First-principles data

compound, space group, system, functional, result, observed
Ag2CdGeS4, I-4, -, DFT-HSE06, calculated smallest direct gap 1.950 eV, Ag2CdGeS4 (Pna21): band gap 2.32 eV (UV/vis/NIR diffuse reflectance)
FrYSe2, R-3m, -0.8% uniaxial strain along [11-20], ωB97X, calculated smallest direct gap 7.106 eV, -
PtS2Cl6, P-1, 6 GPa, rVV10, calculated smallest direct gap 1.505 eV, -
Ir4Sb4Se3S, R3, on the lattice of Ir4Bi4Se3S, DFT-HSE06, calculated smallest direct gap 2.080 eV, -
SrO, P63/mmc, started as wurtzite, WC, calculated smallest direct gap 2.529 eV, "SrO (NaCl type, Fm-3m): smallest direct gap 5.79 eV (single crystal, 2 K, direct gap at X point)"
Sc2Se2Te, Immm, "(100) biaxial strain, ε = +0.5%", evGW@r²SCAN, calculated smallest direct gap 3.051 eV, -
Al4PAsSb2, Pmm2, -, HISS, calculated smallest direct gap 1.838 eV; hole mass (harmonic mean over directions) 0.264 m_e, -
CsScSe2, R-3m, -, evGW0@r²SCAN, calculated smallest direct gap 3.669 eV, -